{"formula": "tungsten telluride WTe2", "case": "2D form, +2% biaxial strain in its plane", "xc": "HSEsol", "calculated smallest valence-to-conduction band gap at the same k-point [eV]": 1.393}
{"formula": "HfNCl", "sg": "R-3m", "xc": "HSE06", "calculated smallest valence-to-conduction band gap at the same k-point [eV]": 3.697, "experimental value": "smallest direct gap 4.0 eV (powder, optical spectroscopy)"}
{"formula": "ordered Hf0.5Zr0.5O2", "sg": "P-4m2", "xc": "GW (G₀W₀@LDA)", "calculated smallest valence-to-conduction band gap at the same k-point [eV]": 6.156}
{"formula": "ordered Cd0.5Mg0.25Zn0.25S0.5Se0.5", "sg": "Fmm2", "case": "-2.4% uniaxial strain along [010]", "xc": "PBE0@PBE", "calculated smallest valence-to-conduction band gap at the same k-point [eV]": 2.887}
{"formula": "strontium magnesium sulfide SrMgS2", "sg": "R-3m", "xc": "PBE", "calculated smallest valence-to-conduction band gap at the same k-point [eV]": 3.011}
{"formula": "ordered KCl0.5Br0.5", "sg": "P4/mmm", "xc": "PBE", "calculated smallest valence-to-conduction band gap at the same k-point [eV]": 4.619}
{"formula": "Ga3Sc2AlPN5", "sg": "P3", "case": "+3% biaxial strain in the (11-20) plane", "xc": "PBEsol", "calculated smallest valence-to-conduction band gap at the same k-point [eV]": 2.126}
{"formula": "ordered W0.75Mo0.25S1.25Se0.75", "sg": "Cm", "xc": "PBE", "calculated smallest valence-to-conduction band gap at the same k-point [eV]": 1.340}
{"formula": "sodium copper oxide NaCuO", "sg": "I4/mmm", "case": "-3% uniaxial strain along [100]", "xc": "PBE", "calculated smallest valence-to-conduction band gap at the same k-point [eV]": 1.327}
{"formula": "Sc3InN4", "sg": "Cmmm", "case": "-2.4% biaxial strain in the (001) plane", "xc": "GLLB-SC", "calculated smallest valence-to-conduction band gap at the same k-point [eV]": 2.165}
{"formula": "PbFCl", "sg": "F-43m", "case": "on the lattice of BaFCl", "xc": "PBEsol", "calculated smallest valence-to-conduction band gap at the same k-point [eV]": 3.855, "experimental value": "unstrained PbFCl (P4/nmm): band gap 5.2 eV (single crystal, reflection spectroscopy)"}
{"formula": "Zr3SiO8", "sg": "P-43m", "xc": "PBE0", "calculated smallest valence-to-conduction band gap at the same k-point [eV]": 6.507}